Simulation summary

orthorhombic Al2PBr (Pmn21); SevenNet-0 (machine-learned potential); volume 27.1 Å³/atom
hexagonal NiMn (P-6m2); MEAM (force field); volume 11.7 Å³/atom; vs experiment: NiMn (P4/mmm): volume 11.89 Å³/atom (diffraction)